Computed values

Al₅InNP₃As₂ [Pm, monoclinic] by HSE06 -> volume per atom 20.1 Å³ per atom
Mg₃STe₂ [Imm2, orthorhombic] by PET-OMat-S (machine-learned potential) -> volume per atom 30.2 Å³ per atom
SrIr2Si2 [I4/mmm], -1.5% uniaxial strain along [100] by PBEsol -> near-Fermi-level density of states (DOS, window half-width ≈ 0.2 eV) 0.283 states/eV per atom, strain energy 2.938 meV atom⁻¹, stress along the uniaxial loading direction (positive for tension) -3.502 GPa
BaCa₃Pd₆Cu₂ [R3m, rhombohedral] by HSE06 -> calculated band gap 0.00 eV
V₂GaB [P6₃/mmc, hexagonal], with the lattice vectors of V₂GaC by PBEsol -> near-Fermi-level density of states (DOS, window half-width ≈ 0.2 eV) 0.319 states/eV per atom, G_H 125.4 GPa, aggregate Young's modulus Y (VRH) 313.7 GPa, stiffness matrix element C11 343.5 GPa, stiffness matrix element C12 137.1 GPa, stiffness matrix element C13 144.3 GPa
GaAl₂Sb₃ [P3m1, trigonal] by PET-OMat-S (machine-learned potential) -> volume per atom 30.2 Å³ per atom
InAlTeSe₂ [Cm, monoclinic] by r2SCAN+D3(BJ) -> volume per atom 27.8 Å³ per atom
tetragonal PbTiO3 [P4mm], +1.5% shear strain between [110] and [001] by TASK (remark: doubtful: the result may have an error that comes from the set-up or the analysis) -> electron band mass 1.10 mₑ
Pb₂SSe [R-3m, rhombohedral] by PET-OMat-S (machine-learned potential) -> volume per atom 28.5 Å³ per atom
V₅Cu [P4/mmm, tetragonal], with the lattice vectors of Nb₅Cu by BLYP -> near-Fermi-level density of states (DOS, window half-width ≈ 0.2 eV) 1.613 states/eV per atom
BaZnO2 [P3121], -2.4% biaxial strain in the (10-10) plane, other dimensions held by HSE06 -> average nearest-neighbor distance 2.079 Å, shortest Zn–X distance (X in the first shell) 1.906 Å, first-shell Zn bond distance (max.) 2.010 Å
Ga₂B₄AsSb₅ [Pmm2, orthorhombic] by MACE-MPA-0 (machine-learned potential) (remark: without LO-TO splitting) -> highest phonon wavenumber at q = 0 (without LO–TO splitting) 465 cm^-1
Hf2ReCo3 [P63/mmc] by HSE06 (remark: doubtful: it includes the strain energy of another functional's geometry) -> E_form 0.03 eV atom⁻¹
V5MnOs4 [P4/mmm], on the lattice of V5MnFe4 by HSE06 -> calculated band gap 0.00 eV
FeSi-type RuGe, uniaxial strain ε = +0.75% along [001] by PET-OMat-S (machine-learned potential) -> strain energy 0.350 meV atom⁻¹, stress along the uniaxial loading direction (positive for tension) 0.961 GPa
rocksalt TaN, pressure: 5 GPa by HSE06 -> near-Fermi-level density of states (DOS, window half-width ≈ 0.2 eV) 0.306 states/eV per atom, average electron speed at the Fermi level 12.22 10⁵ m/s
Ru₈Cu [I4/mmm, tetragonal] by HSE12 -> calculated band gap 0.00 eV
W2MoSe6 [P-6m2], at 0.5 GPa by mTASK -> hole eff. mass (directional harmonic avg.) 0.854 mₑ
C₁₂H₁₀Cl₂CdN₂O₄ [P-1, triclinic] by r2SCAN -> calculated band gap 2.84 eV
FeSc2Si2 [Immm] by r2SCAN -> Debye temperature Θ_D from the average sound velocity 606.8 K
CsBiS₂ [R3m, rhombohedral] by HSE06 -> electron band mass 0.25 mₑ
LiCa₂AgCl₆ [R3, rhombohedral], ε_biax = +2% in the (0001) plane by r2SCAN -> volume per atom 24.9 Å³ per atom
CN [Pnnm, orthorhombic], pressure: 16 GPa by rSCAN (remark: doubtful: the k-points may have missed a band edge, or a crossing of bands) -> electron band mass 0.97 mₑ
MgLa₂Co₂ [Cmmm, orthorhombic], ferromagnetic by optB88-vdW -> net spin moment 0.26 μ_B/atom
Y₂Pt₁₀Cd₃Ga [Amm2, orthorhombic] by PET-OMat-S (machine-learned potential) -> E_form -0.66 eV atom⁻¹
Sr₂YO₃ [P-3m1, trigonal], ordered P-3m1 structure with 17% unlike-atom pairs by PBEsol -> E_form -2.84 eV atom⁻¹
Ni₂Si [Fm-3m, cubic] by optB86b-vdW -> volume per atom 12.3 Å³ per atom; vs experimental value: Ni2Si (P63/mmc): volume 10.22 Å³/atom (diffraction)
CHI₃ [P6₃, hexagonal], pressure: 3 GPa by r2SCAN+D3(BJ) -> electron band mass 1.50 mₑ
BaMgZnGa2 [C2] by PBEsol -> E_form -0.35 eV atom⁻¹
Ti₅Pt₄NiGe₅ [R3m, rhombohedral], pressure: 6 GPa by PET-OMat-S (machine-learned potential) -> volume per atom 16.8 Å³ per atom
BaAg₂AlSe₄ [I-42m, tetragonal] by r2SCAN -> volume per atom 26.0 Å³ per atom
Fe6AlGe2 [P-62m] by MACE-MPA-0 (machine-learned potential) -> G_H 35.00 GPa, aggregate Young's modulus Y (VRH) 97.46 GPa, stiffness matrix element C11 192.4 GPa, stiffness matrix element C12 141.2 GPa, stiffness matrix element C13 122.4 GPa, stiffness matrix element C33 199.2 GPa